Simulation summary

| Formula | Symmetry | Case | Method | Remark | Result | lab value |
|---|---|---|---|---|---|---|
| YSc2GaN4 | C2/m | -1.2% uniaxial strain along [001] | PBE | - | calculated band gap 0.4 eV | - |
| As2Ga6P3Sb | P3m1, No. 156 | - | GFN1-xTB (tight binding) | - | bulk modulus 63 GPa | - |
| SSeTi | P-6m2, No. 187 | P-6m2-ordered, unlike-pair fraction 50% | PBEsol | doubtful: it includes the strain energy of another functional's geometry | formation energy -1.1 eV per atom | - |
| cubic CaO3Ti | Pm-3m, No. 221 | - | GW (G0W0@PBE) | - | calculated band gap 3.4 eV | CaO3Ti (Pnma): band gap = 3.51 eV (powder, 295 K, UV-vis) |
| CuInO2 | R-3m, No. 166 | same cell size and shape as CuRhO2 | GLLB-SC | - | calculated band gap 2.1 eV | - |
| C3N5Nb6Zr2 | P3m1, No. 156 | +3% biaxial strain in (0001), no Poisson relaxation | PET-MAD-S 1.6 (machine-learned potential) | - | energy relative to the unstrained cell 34.01 meV/atom; mean in-plane stress, positive in tension 14.70 GPa | - |
| AlBN2 | P3m1, No. 156 | -3.6% (0001) biaxial strain | PBEsol | - | energy relative to the unstrained cell 40.96 meV/atom; mean in-plane stress, positive in tension -23.55 GPa | - |
| V4CN3 | P3m1 | -1.5% uniaxial strain along [11-20] | LAK | - | density of states within about 0.2 eV of the Fermi level 0.606 states/eV per atom | - |
| face-centered cubic Cu | - | +3% (110) biaxial strain | r2SCAN | - | density of states within about 0.2 eV of the Fermi level 0.291 states/eV per atom; mean Fermi velocity 11.40 10⁵ m/s; energy relative to the unstrained cell 16.62 meV/atom; mean in-plane stress, positive in tension 7.640 GPa | - |
| Hg2STe | P3m1, No. 156 | same cell size and shape as Cd2STe | PW91 | - | calculated band gap 0.0 eV | - |
| Cl8SbTa | Cmmm, No. 65 | - | GLLB-SC | - | mean electron effective mass 0.67 electron masses | - |
| α-GaO4P | - | at p = 16 GPa | HSEsol | - | calculated band gap 7.1 eV | GaO4P (P3121) at ambient pressure: band gap = 7.1 eV |
| CdO7V2Zn | Ima2, No. 46 | - | PBE+U | - | lattice constant a 6.944 Å; lattice constant b 9.977 Å; lattice constant c 7.350 Å | - |
| BaHfO6SrTi | F-43m, No. 216 | - | GW (G0W0@PBE) | - | calculated smallest direct gap 4.051 eV | - |
| Fe3Ga2Mo3 | R-3m, No. 166 | - | LAK | - | density of states within about 0.2 eV of the Fermi level 0.715 states/eV per atom; spin polarisation near the Fermi level -12.27 %; largest spin moment on one atom 2.661 μB | - |
| MoSTe | R3m, No. 160 | - | GW (G0W0@PBE) | - | calculated smallest direct gap 1.614 eV | - |
| zinc-blende HgSe | F-43m | +4.5% biaxial strain in the (001) plane | PBEsol | - | lowest optical phonon at the zone centre (negative if imaginary) 107.5 cm⁻¹ | - |
| HfS4Zr | P-3m1, No. 164 | -0.8% (0001) biaxial strain | MACE-MPA-0+D3(BJ) (machine-learned potential) | - | volume 22 Å³ per atom | - |
| KMnO4P | P-1, No. 2 | - | PBE+U | - | volume 16 Å³ per atom | - |
| Cl6GaLiPd | P-31c, No. 163 | - | LDA | doubtful: a missing or small moment may come from starting with too little spin, or none | density of states within about 0.4 eV of the Fermi level 0.497 states/eV per atom | - |
| HfO7TiY2 | Cm, No. 8 | - | MACE-MPA-0 (machine-learned potential) | - | volume 13 Å³ per atom | - |
| GeSi | R3m, No. 160 | -0.5% (0001) biaxial strain | Tersoff (force field) | - | lowest optical phonon at the zone centre (negative if imaginary) 170.6 cm⁻¹ | - |
| MoO3-II | - | uniaxially strained by +0.5% along [010] | PBE+D2 | - | calculated band gap 1.7 eV | unstrained MoO3 (Pnma): band gap = 2.9 eV |
| Ba2CaO9Ta3 | P4/mmm, No. 123 | same cell size and shape as Sr2CaTa3O9 | PBEsol | - | mean distance to the nearest neighbour 2.158 Å; mean distance from the Ba site to its 12 nearest neighbours 2.858 Å | - |
| CuCd2GaS4 | I-42m | -1.2% biaxial strain in the (100) plane | PET-MAD-S 1.6 (machine-learned potential) | - | energy relative to the unstrained cell 1.346 meV/atom; mean in-plane stress, positive in tension -0.815 GPa | - |
| 413 MAX phase AlN3Ti4 | - | - | PET-MAD-S 1.6 (machine-learned potential) | - | volume 11 Å³ per atom | volume = 11.33 Å³/atom (diffraction) |
| wurtzite CdO | P63mc, No. 186 | - | SevenNet-0 (machine-learned potential) | - | lowest optical phonon at the zone centre (negative if imaginary) 52.43 cm⁻¹ | - |
| Cu4Pt | Immm, No. 71 | - | EAM (force field) | doubtful: it relaxed to a cell whose proportions differ from the given one's by over 8% | lowest optical phonon at the zone centre (negative if imaginary) 65.27 cm⁻¹ | - |
| BIn3P4 | Pmmm, No. 47 | - | PBE+D3(BJ) | - | density of states within about 0.2 eV of the Fermi level 0.454 states/eV per atom | - |
| Cl2Mn | - | atomically thin sheet | WC | - | ionization potential 6.2 eV | - |
| Cl2InSe2Y | - | atomically thin sheet | PBEsol | - | mean electron effective mass 0.50 electron masses | - |
| BiO6TlW2 | Pmm2, No. 25 | - | TPSS | doubtful: it includes the strain energy of another functional's geometry | formation energy -1.4 eV per atom | - |